Simulation summary

| formula | space group | case | functional | remark | result | lab value |
|---|---|---|---|---|---|---|
| CrMoC2 (chromium molybdenum carbide) | R-3m, #166 | - | r²SCAN | - | electronic density of states near the Fermi level (within about 0.2 eV) 0.426 states/eV per atom; mean carrier speed at the Fermi energy 3.862 10⁵ m/s; spin polarisation of the electronic states near the Fermi level 23.53 %; maximum site-projected spin moment 2.326 μ_B | - |
| Na3AuCl4 (sodium gold chloride) | I4/mmm, #139 | - | PET-OMat-S (machine-learned potential) | without LO-TO splitting | highest Γ-point phonon frequency 194 cm-1 | - |
| ZrPtP2Cl2 | Pm, #6 | -0.5% uniaxial strain along [100] | PBE+D3(BJ) | - | cell volume per atom 20.8 Å³/atom | - |
| MnZn3 | Pm-3m | - | optB88-vdW | - | magnetic moment per atom 0.61 μB/atom | - |
| Bi4PO4I | C2/m | +0.75% biaxial strain in the (001) plane | GGA-PBEsol | - | a 12.80 Å; cell length b 3.890 Å; unit cell dimension c 8.096 Å; crystallographic density Dx 9.035 g/cm^3; average nearest-neighbor distance 2.426 Å; shortest bond length from O to its first coordination sphere 2.215 Å | - |
| Mn3Sn intermetallic | P6_3/mmc, #194 | -0.8% biaxial strain in the (0001) plane | GGA-PBEsol | doubtful | electronic density of states near the Fermi level (within about 0.2 eV) 0.954 states/eV per atom; spin polarisation of the electronic states near the Fermi level 23.00 % | - |
| PdPt2Co3O6 (palladium platinum cobalt oxide) | C2/m, #12 | - | GGA-PBEsol | - | a 4.866 Å; cell length b 8.428 Å; unit cell dimension c 6.119 Å; crystallographic density Dx 10.56 g/cm^3; average nearest-neighbor distance 1.910 Å; β (conventional cell) 105.4 ° | - |
| HfSnS2Se2 | P3m1, #156 | - | GW (G0W0 from PBE) | - | calculated Eg (direct) 2.005 eV | - |
| Rb4ZrSe4 (rubidium zirconium selenide) | P-43m, #215 | - | GGA-PBE | doubtful | hole effective mass (harmonic mean over directions) 5.165 mₑ | - |
| 1T-TiSe2 | P-3m1, #164 | -1.6% biaxial strain in the (0001) plane | PBE+D3(BJ) | - | strain perpendicular to the (0001) plane 0.919 % | - |
| GaAlAsSb | P3m1, #156 | - | HSE06@PBE | - | calculated Eg (direct) 0.743 eV | - |
| SrZrO3 (strontium zirconium oxide) | Cmcm, #63 | - | rigid-ion Morse (force field) | - | cell volume per atom 14.1 Å³/atom | SrZrO3 (Pnma): volume = 13.79 Å³/atom (diffraction) |